Computed values

Compound  Space group  System  measured  Theory  Remark  Result
SnPd$_2$Hf  Fm-3m  at the lattice parameters of LiPd$_2$Sn  -  HSE06  -  lowest q = 0 optical phonon frequency ν$_{opt}$ (minus sign if imaginary) 137.9 cm-1
Ga$_2$AlCu$_3$S$_6$  C2/m  -  -  PBEsol  doubtful  hole conductivity effective mass (directional harmonic mean) 0.631 m_e
Zr$_2$TiS$_3$Se$_3$  P3m1  -  -  rVV10  -  lowest q = 0 optical phonon frequency ν$_{opt}$ (minus sign if imaginary) -76.27 cm-1
WPtBaO$_6$  P312  -  -  AM05  doubtful  m$_e$* 2.39 m_e
BiLi$_4$K$_2$As  Pmm2  -  -  HSE06  -  ΔH$_f$ -0.61 eV atom⁻¹
Ti5Ru  Cmmm  -  -  HSE06  without LO-TO splitting  highest optical phonon frequency at Γ 268 cm-1
WC-type niobium(III) nitride  P-6m2  -  volume 10.44 Å³/atom (diffraction)  PET-MAD-S 1.6 (machine-learned potential)  -  V/N 11.0 A^3/atom
Rh3CuGa2  P-3m1  -  -  LDA  -  density of states N(E) averaged over approximately E$_F$ ± 0.2 eV 0.510 states/eV per atom
FeCo2Sb  I4/mmm  -  -  HSE12s  doubtful: the cell isn't fully relaxed  computed band gap 0.00 eV
CuRuTa  I4mm  -  -  PBEsol  -  directionally averaged resistivity–mean free path product 33.21 10⁻¹⁶ Ω m²; (ρλ)_ab 29.58 10⁻¹⁶ Ω m²; ρ × λ parallel to the c axis 44.00 10⁻¹⁶ Ω m²; Poisson's ratio (Voigt–Reuss–Hill average) 0.355
AlCa$_2$O$_4$  I4/mmm  -  -  LDA  -  V/N 11.0 A^3/atom
CsLa$_2$NaTe$_4$  P2/m  -  -  HSE06  -  computed band gap 2.18 eV